First-principles data

When GaInN2 (R-3m) (-2.4% biaxial strain in the (0001) plane) is calculated with PET-MAD-S 1.6 (machine-learned potential), the strain-induced change in total energy is 20.87 meV atom⁻¹ and the ⟨σ∥⟩ (tension positive) is -13.21 GPa.
We ran PBE+U on Eu2Pd2In (C2/c) and found that its enthalpy of formation is -0.68 eV/atom.
When rocksalt LiCl (+2% biaxial strain parallel to (110)) is calculated with GW (G0W0 from PBE), the calculated direct gap Eg,dir is 8.979 eV. In experiments on unstrained LiCl (rock salt, Fm-3m), the band gap is 9.4 eV (mostly low-temperature values).
We ran DFT-PBE on MgCdZn₂S₄ (Pm, No. 6) and found that its harmonic average of the effective mass of holes over crystal directions is 0.503 m0.
We ran DFT-PBE on Ge₂Si₅C₅ (Cm, No. 8) (remark: doubtful) and found that its N(E) within ~0.4 eV of EF is 0.124 states/eV per atom.
We ran SevenNet-0 (machine-learned potential) on CGe2Si5 (R3m) and found that its enthalpy of formation is 0.21 eV/atom.
We ran PET-OMat-S (machine-learned potential) on GaB₃N₂As₂ (R3m, No. 160) and found that its atomic volume is 11.5 Å^3/atom.
We ran PET-OMat-S (machine-learned potential) on Ni3AuCu2Sn2 (Pm) (+1.2% biaxial strain in the (001) plane) and found that its atomic volume is 14.6 Å^3/atom.
We ran GW (G0W0 from PBE) on SnC (P6₃mc, No. 186) (+3% biaxial strain parallel to (0001)) and found that its calculated energy band gap is 0.83 eV.
We ran LAK on Pb₃TeO₆ (Cmcm, No. 63) (remark: doubtful) and found that its harmonic average of the effective mass of holes over crystal directions is 1.706 m0.
We ran DFT-PBEsol on Pd₂Cu₂InSnBi₂ (P3m1, No. 156) (under +2.25% shear between [1-100] and [0001]) and found that its calculated energy band gap is 0.00 eV.
We ran DFT-PBE on TaWNi3Cu (R3m) and found that its N(E) within ~0.2 eV of EF is 1.204 states/eV per atom.
We ran DFT-PBE on Ga₃AlO₆ (Cm, No. 8) (-1.6% [010] uniaxial strain) and found that its first-shell O bond distance (max.) is 2.079 Å and its average transverse strain is 0.399 %.
When TaW2N3 (R32) (+3% biaxial strain in the (0001) plane) is calculated with DFT-PBE, the N(E) within ~0.2 eV of EF is 0.496 states/eV per atom, the strain-induced change in total energy is 37.06 meV atom⁻¹ and the ⟨σ∥⟩ (tension positive) is 17.66 GPa.
We ran DFT-PBEsol on Pb₃ZrHfSnO₉ (Pm, No. 6) (-0.5% [100] uniaxial strain) (remark: doubtful) and found that its me* is 0.36 m0.
When CdS (P63mc) (on the lattice of CdSe) is calculated with DFT (LDA), the lowest zone-centre optic mode frequency (negative when imaginary) is 50.67 cm-1.
We ran MACE-MPA-0 (machine-learned potential) on Pr₂NiTiO₆ (Fm-3m, No. 225) (at 8 GPa) and found that its atomic volume is 11.6 Å^3/atom.
When NiAs-type CoSb is calculated with DFT-r2SCAN, the ρ is 9.093 g/cm^3, the average nearest-neighbour interatomic distance is 2.567 Å, the unit cell dimension a is 3.845 Å, the cell length c is 5.155 Å and the ⟨d⟩ from the Sb site to its 6 NNs is 2.567 Å. When it is measured, the density is 8.8 g/cm³ and a = 3.866, c = 5.188 Å (hexagonal).
We ran DFT-PBE on MnTe₂ (Fd-3m, No. 227) (remark: without LO-TO splitting) and found that its highest optical phonon frequency at Γ is 229 cm-1. When MnTe2 (Pa-3) is measured, the highest zone-centre phonon is 183 cm⁻¹ (single crystal, polarised Raman scattering).
We ran PET-OMat-S (machine-learned potential) on PbTe (P63/mmc) and found that its atomic volume is 43.8 Å^3/atom. Measurements on PbTe (Fm-3m) find a volume of 33.60 Å³/atom (diffraction).
When an atomically thin sheet of SnZrTe₄ (in-plane εxx = εyy = +3%) is calculated with DFT-PBEsol, the N(E) within ~0.2 eV of EF is 0.414 states/eV per atom.
When Cu₂PbGeS₄ (I-4, No. 82) (-2.4% biaxial strain parallel to (001)) is calculated with DFT-r2SCAN, the lowest zone-centre optic mode frequency (negative when imaginary) is 35.28 cm-1.
We ran HSE06@PBE on Ga₈As₇P (P3m1, No. 156) ((0001) biaxial strain, ε∥ = -2.4%, ε⊥ = 0) and found that its calculated energy band gap is 1.55 eV.
When an atomically thin sheet of TaMo₃SeTe₇ is calculated with rev-vdW-DF2 (remark: doubtful), the electron work function is 4.56 eV.
We ran PBE+D3(BJ) on InSbSe₃ (C2/m, No. 12) and found that its atomic volume is 25.5 Å^3/atom.
When Sr₂Zr₇O₁₆ (R-3, No. 148) is calculated with DFT-PBEsol, the enthalpy of formation is -3.51 eV/atom.
When Ge5Si3 (P3m1) (+3.6% uniaxial strain along [1-100]) is calculated with PET-MAD-S 1.6 (machine-learned potential), the lowest zone-centre optic mode frequency (negative when imaginary) is 53.82 cm-1.
When MoN (I4/mmm, No. 139) is calculated with SCAN (remark: doubtful: the k-mesh, or the interpolation on it, may be too coarse), the N(E) within ~0.2 eV of EF is 0.444 states/eV per atom.
When Cu₂MnGaSe₄ (I-4, No. 82) (-0.5% [001] uniaxial strain) is calculated with DFT-PBEsol, the N(E) within ~0.2 eV of EF is 0.317 states/eV per atom, the spin polarisation near the Fermi level is 99.90 %, the maximum spin magnetic moment on a single atom is 3.814 Bohr magnetons, the strain-induced change in total energy is 0.078 meV atom⁻¹ and the uniaxial tensile stress (negative in compression) is -0.181 GPa.
We ran DFT-PBE on PdNiSi₂ (Pmn2₁, No. 31) and found that its N(E) within ~0.2 eV of EF is 0.292 states/eV per atom.
When Al4Sb3P (P-43m) (+3% uniaxial strain along [111], other dimensions held) is calculated with GLLB-SC, the me* is 0.23 m0.
When Ge₂As₂Te₅ (P-3m1, No. 164) ((0001) biaxial strain, ε∥ = +2.4%, ε⊥ = 0) is calculated with DFT (LDA) (remark: without LO-TO splitting), the highest optical phonon frequency at Γ is 184 cm-1.